Computed values

Q: What does PET-OMat-S (machine-learned potential) give for Mo6NiRh (space group Pm-3)?
A: The bulk modulus is 240 GPa.

Q: What does r2SCAN give for B1 ZnSe?
A: The bulk modulus is 81 GPa.
Measurements on ZnSe (zincblende, F-43m) find a bulk modulus of 62.4 GPa.

Task: estimate the PET-OMat-S (machine-learned potential) result for Mg2ZnCdS4 (space group Cm).
Answer: bulk modulus 57 GPa

Q: What does PET-MAD-S 1.6 (machine-learned potential) give for NiPo (space group P6_3/mmc)?
A: The bulk modulus is 92 GPa.

Task: estimate the r2SCAN result for Cd2Hg2SSe3 (space group Amm2).
Answer: bulk modulus 53 GPa

Task: estimate the PET-OMAD-S (machine-learned potential) result for AgAuZr2 (space group P4mm).
Answer: bulk modulus 122 GPa

Task: estimate the MACE-MPA-0 (machine-learned potential) result for Al2Au2Y (space group I4/mmm).
Answer: bulk modulus 97 GPa

Task: estimate the MACE-MPA-0 (machine-learned potential) result for Ga3AlLa4O12 (space group P-1).
Answer: bulk modulus 168 GPa

Task: estimate the PET-OMat-S (machine-learned potential) result for PdV6Ta2 (space group Immm).
Answer: bulk modulus 178 GPa

Task: estimate the PBEsol result for chalcopyrite InCuSe2 (space group I-42d).
Answer: bulk modulus 63 GPa
Experimentally, InCuSe2 (I-42d) has a bulk modulus of 72 GPa (X-ray diffraction in a diamond anvil cell).

Q: What does PET-MAD-S 1.6 (machine-learned potential) give for In3Zr3Sc (space group P6_3/m)?
A: The bulk modulus is 70 GPa.

Q: What does PET-MAD-S 1.6 (machine-learned potential) give for SnInCu3Pd4 (space group Cm)?
A: The bulk modulus is 126 GPa.

Q: What does EAM (force field) give for AgW6 (space group R-3)?
A: The bulk modulus is 246 GPa.

Task: estimate the PBEsol result for PbGeO4 (space group Pnc2).
Answer: bulk modulus 165 GPa

Q: What does MACE-MPA-0 (machine-learned potential) give for Ga5Al7Cr2Ti2 (space group I-42m)?
A: The bulk modulus is 113 GPa.

Q: What does PBEsol give for TaSi2C3 (space group Cmc2_1)?
A: The bulk modulus is 217 GPa.